Calculations on the RbPtO$_{6}$I (11$\bar{2}$0) surface (space group P312) (7.8 Å slab) with r²SCAN+D3(BJ) yield a calculated smallest direct gap of 1.112 eV.

Calculations on the InAl$_{2}$NAs$_{2}$ (11$\bar{2}$0) surface (space group P3m1) (9.6 Å slab) with N12-SX yield a calculated smallest direct gap of 1.388 eV.

Calculations on the AgInSe$_{2}$ (11$\bar{2}$0) surface (space group R$\bar{3}$m) (3.9 Å slab) with DFT (PBEsol) yield a calculated smallest direct gap of 2.342 eV. As measured, bulk AgInSe2 (chalcopyrite, I-42d) has a band gap of 1.2 eV (298 K).

With HISS, we obtain for the LaOH (11$\bar{2}$0) surface (space group R$\bar{3}$m) (4.0 Å slab) a calculated smallest direct gap of 4.834 eV.

With HSE06+D3, we obtain for a sheet of Sn4GeSe10 (space group C2/m) (2 layers) a calculated smallest direct gap of 1.208 eV.

Calculations on Ga$_{4}$NP$_{2}$As (space group Cm) with HSE06 hybrid DFT yield a calculated smallest direct gap of 0.457 eV.

Calculations on the LiGaO$_{2}$ (110) surface (space group I$\bar{4}$2d) (4.7 Å slab) with HISS yield a calculated smallest direct gap of 5.080 eV. In the lab, bulk LiGaO2 (Pna21) shows a band gap of 5.6 eV (powder, optical band gap).

Calculations on the (11-20) surface of RbK3Na2As2 (space group P3m1) (13.3 Å film) with HSE06 hybrid DFT yield a calculated smallest direct gap of 0.441 eV.

Calculations on cubic Ca$_{2}$Sn (space group Fm$\bar{3}$m) with HSE06 hybrid DFT yield a calculated smallest direct gap of 1.211 eV. Measurements on Ca2Sn (Pnma) find a band gap of 0.9 eV (298 K, from conductivity slope or optical absorption edge, not stated which).

With MS1, we obtain for the (100) surface of SnSe3 (space group P21/m) (16.8 Å film) a calculated smallest direct gap of 0.368 eV.

With HSEsol, we obtain for the (100) surface of Ga5N2P3 (space group Imm2) (7.1 Å film) a calculated smallest direct gap of 2.356 eV.

Calculations on the SrMoO$_{4}$ (001) surface (space group P2$_{1}$/c) (7.0 Å slab) with HISS yield a calculated smallest direct gap of 6.353 eV.